First-principles data

We ran PET-OMat-S+D3(BJ) (machine-learned potential) on ZrHfSrBaO6 in Pmmm, #47 (under uniaxial strain of -0.5% in the [001] direction) and found that its V/N is 14.4 Å³/atom. When double perovskite TaLa2LiO6 ((001) biaxial strain, ε = -1%) is calculated with PET-MAD-S 1.6 (machine-learned potential), the V/N is 12.7 Å³/atom. When GeSiO4 in P-421m is calculated with LAK, the V/N is 8.7 Å³/atom. When PdCuAuSn in F-43m (at 5 GPa) is calculated with PBEsol, the V/N is 15.5 Å³/atom. When NbLaBa2O6 in C2/m, #12 ((001) biaxial strain, ε = -2.4%) is calculated with r²SCAN, the V/N is 15.8 Å³/atom. Measurements on unstrained NbLaBa2O6 (C2/m) find a volume of 15.61 Å³/atom (300 K, diffraction). We ran r²SCAN on Ba2ScTaO6 in Pmm2 (+1.5% uniaxial strain along [100]) and found that its V/N is 14.2 Å³/atom. We ran PBEsol on HfTa2Nb2C5 in Cm (+1.6% biaxial strain in the (001) plane) and found that its V/N is 11.5 Å³/atom. We ran MACE-MPA-0 (machine-learned potential) on Ti5NbN6 in P-3m1 and found that its V/N is 9.7 Å³/atom. We ran CHGNet 0.3.0 (machine-learned potential) on Si2CGe in Cm (+2% biaxial strain in the (010) plane) (remark: doubtful: it relaxed to a cell whose proportions differ from the given one's by over 8%) and found that its V/N is 15.0 Å³/atom. We ran PBEsol on TlH in Fm-3m, #225 and found that its V/N is 16.9 Å³/atom. When AlGa2P3 in P3m1, #156 ((0001) biaxial strain, ε = -1.2%) is calculated with GFN1-xTB (tight binding), the V/N is 21.8 Å³/atom. When orthorhombic LaGaO3 in Pnma is calculated with PBE, the V/N is 12.3 Å³/atom. In experiments on it, the volume is 11.74 Å³/atom (diffraction).